According to evGW0@r2SCAN, TaRuAs (tantalum ruthenium arsenide) (F-43m) (+3% biaxial strain in the (111) plane, other dimensions held) has a computed bandgap energy of 0.4 eV.
At the DFT-PBEsol level, the Ti-V-Mo compound TiV2Mo9 (Immm) shows a cell volume per atom of 15 Å³ per atom.
At the DFT (r2SCAN) level, TaNb2C2 (tantalum niobium carbide) (P4/mbm) shows an enthalpy of formation of -0.3 eV atom⁻¹.
At the DFT (r2SCAN) level, Ba3SrCa2S6 (Cm) shows a low-frequency dielectric constant of 12.
At the DFT (r2SCAN) level, ordered MgS0.2Se0.8 (I4/mmm) shows a lowest optical phonon frequency at Γ (imaginary shown as negative) of 69.76 1/cm, an orientationally averaged electronic relative permittivity ε_r,∞ of 5.577, a n_∞ (orientational average) of 2.362 and a birefringence Δn (n_e − n_o) of -0.004.
According to optB88-vdW, the Hf-Mo compound HfMo3 (P4/mmm) has an average DOS within approximately ±0.2 eV of the Fermi level of 0.748 states/eV per atom and a mean Fermi velocity ⟨v_F⟩ of 6.079 10⁵ m/s.
At the DFT-PBEsol level, Tl2PtIBr5 (I4mm) shows a computed bandgap energy of 0.6 eV.
According to DFT (r2SCAN), Cs2NaAsBr2Cl4 (I4/mmm) has a cell volume per atom of 31 Å³ per atom.
At the hybrid DFT (HSE06) level, K4H2ClBr (P2/m) shows a lowest optical phonon frequency at Γ (imaginary shown as negative) of 56.20 1/cm.
According to HISS, the Ba-Rh-Zn compound Ba2Rh2Zn (R-3m) has a cell volume per atom of 33 Å³ per atom.
According to HISS, CaF2-type NiSi2 (-2.25% biaxial strain in the (110) plane) has a lowest optical phonon frequency at Γ (imaginary shown as negative) of 316.4 1/cm.
According to DFT-PBEsol, ordered HgS0.25Se0.5Te0.25 (R3m) has an enthalpy of formation of -0.2 eV atom⁻¹.
According to DFT (LDA), GaAl3N3As (Cm) (at 8 GPa) has a cell volume per atom of 12 Å³ per atom.
At the DFT-PBEsol level, CsZnSbBr6 (P312) shows a computed bandgap energy of 2.9 eV.
At the DFT (r2SCAN) level, BeHg6Se5Te2 (R3m) shows a lowest optical phonon frequency at Γ (imaginary shown as negative) of 13.05 1/cm.
According to DFT (r2SCAN), In4AlP4Sb (Imm2) has an enthalpy of formation of -0.4 eV atom⁻¹.
According to DFT (r2SCAN), CsRb2WO3F3 (R3) has an enthalpy of formation of -2.8 eV atom⁻¹.
At the PET-MAD-S 1.6 (machine-learned potential) level, the Sc-Ru-Pt-Sn compound ScRuPtSn (I-4m2) shows a cell volume per atom of 17 Å³ per atom.
When unstrained GaAs (F-43m) is measured, the volume is 22.59 Å³/atom (diffraction). According to DFT-PBEsol, WZ GaAs (+1.5% biaxial strain in the (11-20) plane) has a cell volume per atom of 24 Å³ per atom.
According to AM05, InBiO4 (indium bismuth oxide) (Cmmm) has a computed bandgap energy of 0.0 eV.
According to HSE12, AgTeO (P1) (-1% biaxial strain in the (001) plane) has a computed minimum direct energy gap of 2.211 eV.
According to hybrid DFT (HSE06), ordered In0.6Ga0.4As0.8Sb0.2 (R3m) (+2% biaxial strain in the (0001) plane, other dimensions held) has a strain-induced change in total energy of 8.908 meV per atom and an average in-plane normal stress (+ tensile, − compressive) of 2.482 GPa.
At the BEEF-vdW level, ordered BeGe0.5Si0.5As2 (I-4) shows a reciprocal of the direction-averaged inverse hole effective mass of 0.204 m₀.
At the PET-OMat-S (machine-learned potential) level, LaGaSe2 (lanthanum gallium selenide) (Pmn21) shows a lowest optical phonon frequency at Γ (imaginary shown as negative) of 51.70 1/cm.
At the rVV10 level, Ca2SCl2 (P-3m1) shows an elastic stiffness constant C33 of 30.76 GPa, an elastic stiffness constant C44 of 12.85 GPa and a ν_H of 0.264.
According to DFT (r2SCAN), ZnSiO3 (P-1) has a computed minimum direct energy gap of 3.836 eV.
At the DFT (LDA) level, Ba3CuN2O (P4/mmm) shows a computed bandgap energy of 0.0 eV.
At the DFT (r2SCAN) level, LiGaSeS (I212121) (remark: without LO-TO splitting) shows a maximum zone-center phonon frequency (no LO-TO splitting) of 361 1/cm.
At the DFT (r2SCAN) level, LuSi2TaO8 (I-4m2) shows a m_e* of 2.02 m₀.
According to DFT (r2SCAN), InGa3AsBi3 (Amm2) has a distance from Ga to its farthest first-shell neighbor of 2.785 Å.
At the mBEEF level, Zr2C (zirconium carbide) (R-3m) shows an average DOS within approximately ±0.2 eV of the Fermi level of 0.528 states/eV per atom and a mean Fermi velocity ⟨v_F⟩ of 3.989 10⁵ m/s.
At the DFT (r2SCAN) level, AgCuGa2S2Te2 (C2) (on the lattice of AgCuIn2S2Te2) shows an average nearest-neighbor distance of 2.522 Å and an average nearest-neighbor distance at the 4-coordinate Ga site of 2.556 Å.